| formula | space group | system | method | remark | result | experiment |
|---|---|---|---|---|---|---|
| PtAuSe2 | P2/m | - | MACE-MPA-0 (machine-learned potential) | - | lowest optical-branch frequency at the BZ center (negative for an imaginary mode) 29.58 cm⁻¹ | - |
| CaMg3Ge8O20 | Pm | - | r²SCAN | - | m_e* 0.33 mₑ | - |
| Si2N2O | Cmc21 | - | GGA-PBEsol | - | volume 12.1 Å³ per atom | volume = 11.76 Å³/atom (diffraction) |
| BiTe | Fm-3m | - | HSE | doubtful | mean Fermi velocity ⟨v_F⟩ 13.27 10⁵ m/s | - |
| C3H9ClGe | P21/m | - | HSE06+D3 | - | volume 11.4 Å³ per atom | - |
| C4H12F4O2Se2Sn2 | P-1 | - | r²SCAN+D3(BJ) | - | volume 11.8 Å³ per atom | - |
| RbLaS2 | R-3m | on the lattice of RbLaSe2 | M11 | - | computed VBM–CBM gap 8.02 eV | RbLaS2 (R-3m): optical gap = 3.84 eV (at room temperature, from photoluminescence excitation spectra, on an Eu-doped single crystal) |
| Ba4IrO6 | R-3c | - | HSE | - | largest on-site spin moment 0.690 μ_B | - |